DFT results

Compound  Space group  System  Theory  Result  measured
cobalt monohydride  P63/mmc  -  DFT-r2SCAN  largest site-resolved magnetic moment 1.53 Bohr magnetons; μ0M 1.41 T; unsigned degree of spin polarisation at EF 76 %; min(E_non-FM) − EFM 35 meV per magnetic atom  CoH (Fm-3m): ordered moment = 1.3 μB (powder, for Co)
ZnTa2N4  Fd-3m  -  DFT-r2SCAN  total magnetic moment per atom 0.00 Bohr magnetons per atom  -
NiIn4C2  P-3  -  DFT-r2SCAN  ρ_calc 6.58 g cm⁻³; E_compound − E_competing phases 43 meV per atom; cohesive energy 4.26 eV atom⁻¹; density of states at the Fermi level 0.30 per eV per atom  -
TiTa2ON4  Pmma  -  r2SCANh  volume per atom 12.2 A^3/atom  -
InI3  R-3  -  HSEsol  volume per atom 39.8 A^3/atom  -
Sn2VO3(BO3)  Pc  -  r2SCAN+rVV10  formation energy from the elements -2.17 eV atom⁻¹  -
SrHfAs2  R-3m  -  DFT-r2SCAN  total magnetic moment per atom 0.00 Bohr magnetons per atom  -
Li3WO4(OH)  P1  (010) face  DFT-r2SCAN  surface energy per unit area 0.43 J/m2  -
Ba3ScInSb4  Cc  -  DFT-r2SCAN  volume per atom 38.9 A^3/atom  -
half-Heusler TiRhSb  -  -  DFT-r2SCAN  ρ_calc 7.96 g cm⁻³; E_compound − E_competing phases -271 meV per atom; cohesive energy 5.16 eV atom⁻¹  -
vanadium dioxide  Pmn21  -  classical Monte Carlo in a field (on HSE06's couplings and r2SCAN+U's moments)  maximum magnetocaloric entropy change per unit volume at 5 T 63 mJ/(cm³ K); peak isothermal entropy change in a 5 T field 13.5 J/(kg K)  -
Cu3Si4O10(OH)2·H2O  P1  -  r2SCAN+U+rVV10  volume per atom 9.9 A^3/atom  -